DFT results

Formula & Space group & Case & Functional & Calculated energy band gap [eV] & observed \\
\hline
Zn4As2IBr & I-4, no. 82 & +0.8% biaxial strain in the (100) plane & DD-r2SCANH & 2.52 & - \\
scheelite-type ScVO4 & - & +0.75% biaxial strain in the (001) plane & evGW0@r2SCAN & 4.55 & unstrained ScVO4 (I41/amd): optical gap = 3.49 eV (77 K, lowest band of the luminescence excitation spectrum) \\
CaAlF6 & Fm-3m & -0.75% uniaxial strain along [111] & DFT-LDA & 0.00 & - \\
B3N2Sb & R32, no. 155 & - & SCAN0 & 1.85 & - \\
LaHI2 & R3m, no. 160 & - & PBEsol+D3 & 2.85 & - \\
Ga2NP & R3m, no. 160 & +3% biaxial strain in the (0001) plane, other dimensions held & AM05 & 0.00 & - \\
ScRu2GeP & I4mm, no. 107 & on the lattice of LaRu2GeP & hybrid DFT (HSE06) & 0.00 & - \\
ordered AlAs0.4Sb0.6 & I-4m2, no. 119 & +2% biaxial strain in the (001) plane, other dimensions held & r2SCANh & 1.52 & - \\